MACE-MPA-0 (machine-learned potential) gives cubic PbSrRu2O6 (No. 225) (external pressure of 1.5 GPa) a volume of 12.7 Å³ per atom. PBE predicts that orthorhombic FePtPdNi (No. 47) has a volume of 13.7 Å³ per atom. WC gives rock-salt AgBr (No. 225) a volume of 22.9 Å³ per atom. In experiments on it, the volume is 24.04 Å³/atom (diffraction). MACE-MPA-0+D3(BJ) (machine-learned potential) gives trigonal ordered Hg0.5Zn0.5Se (No. 156) a volume of 26.0 Å³ per atom. PET-OMat-S (machine-learned potential) predicts that monoclinic InAl3AsBi3 (No. 8) has a volume of 32.2 Å³ per atom. PET-OMat-S (machine-learned potential) predicts that rhombohedral LiNbO3 (No. 160) has a volume of 13.0 Å³ per atom. Experimentally, LiNbO3 (R3c) has a volume of 10.62 Å³/atom (diffraction). PBE+D3 gives tetragonal ordered Sn0.5Ge0.25Si0.25 (No. 115) (biaxial ε∥ = -0.5%, (001) plane) a volume of 28.6 Å³ per atom. PBE+D3(BJ) predicts that orthorhombic GeSi2O6 (No. 21) (external pressure of 3 GPa) has a volume of 14.2 Å³ per atom. PBEsol predicts that Ti4CoAlN2 (P-6m2) (-3% uniaxial strain along [0001]) has a volume of 11.9 Å³ per atom. PBE gives rhombohedral PtAgCu3 (No. 160) a volume of 14.1 Å³ per atom. LAK gives MgZnAsCl (P3m1) (at 1.5 GPa) a volume of 23.5 Å³ per atom. PBE predicts that ZnSnO3 (R3c) has a volume of 11.8 Å³ per atom.